When ordered In0.25Ga0.75Sb0.75As0.25 in Pmn2_1 is calculated with r²SCAN+rVV10, the bulk modulus is 56 GPa. We ran r2SCAN on Zr4Ta9C11 in P1 and found that its bulk modulus is 248 GPa. When NbW2Se2S3Cl in R3m is calculated with r²SCAN+rVV10, the bulk modulus is 55 GPa. When CaAl2C2 in P-3m1 is calculated with r²SCAN+rVV10, the bulk modulus is 134 GPa. When Al35N36H3 in P3m1 is calculated with r2SCAN, the bulk modulus is 199 GPa. When Cu6Ge5O14(CO4) in P-1 is calculated with r²SCAN+U, the bulk modulus is 74 GPa. We ran r2SCAN on Pt3GaSi5 in Imm2 and found that its bulk modulus is 165 GPa. When KMnO4 in Pnma is calculated with r²SCAN+U, the bulk modulus is 21 GPa. We ran r2SCAN on Co3Si in P6_3/mmc and found that its bulk modulus is 217 GPa. When Ti3SiC in Cmcm is calculated with r2SCAN, the bulk modulus is 174 GPa. We ran r²SCAN+rVV10 on Rb31Ga(BF4)2Br24Cl6 in Cmm2 and found that its bulk modulus is 16 GPa. We ran r2SCAN on TbYF6 in P321 and found that its bulk modulus is 139 GPa. We ran r2SCAN on Chevrel-phase ThMo6S8 and found that its bulk modulus is 107 GPa. We ran r2SCAN on Zr2Ni3Pd6Sn in P6_3/mmc and found that its bulk modulus is 183 GPa. When MnSn in P6_3/mmc is calculated with r2SCAN, the bulk modulus is 66 GPa. When ScCo2Si in Cmcm is calculated with r2SCAN, the bulk modulus is 133 GPa. We ran r2SCAN on Fe2Cu2Si in Cmcm and found that its bulk modulus is 177 GPa. When NaMg3AlTe5 in P213 is calculated with r²SCAN+rVV10, the bulk modulus is 29 GPa. We ran PBEsol on LiMgPtGa in P-3m1 and found that its bulk modulus is 72 GPa. We ran r2SCAN on ZnGa2GeAs4 in I-4 and found that its bulk modulus is 71 GPa. When Sr2IrSi in Amm2 is calculated with r²SCAN+rVV10, the bulk modulus is 51 GPa. Experiment gives ZnO2 (Pa-3) a bulk modulus of 174 GPa (nanostructure, compression to 36 GPa at room temperature). When ZnO2 in Pnnm is calculated with r2SCAN, the bulk modulus is 163 GPa. We ran r2SCAN on Ca8Ge11OsO32 in C2/m and found that its bulk modulus is 147 GPa. We ran r2SCAN on V2Mo4N7 in P6_3mc and found that its bulk modulus is 358 GPa. We ran r2SCAN on Os2TaAl in Fm-3m and found that its bulk modulus is 291 GPa. We ran r2SCAN on PtBe in P4/mmm and found that its bulk modulus is 227 GPa. When Li2MnN in P6/mmm is calculated with r2SCAN, the bulk modulus is 73 GPa. When GeMoO4 in P2_12_12 is calculated with r²SCAN+U, the bulk modulus is 241 GPa. We ran r2SCAN on CoRu3 in P6_3/mmc and found that its bulk modulus is 288 GPa. When Fe2GaV3O12 in P-1 is calculated with r²SCAN+U, the bulk modulus is 99 GPa. We ran r2SCAN on Zn3N2 in R-3m and found that its bulk modulus is 115 GPa. We ran r²SCAN+U on Sr4Fe4O11 in Cmmm and found that its bulk modulus is 150 GPa.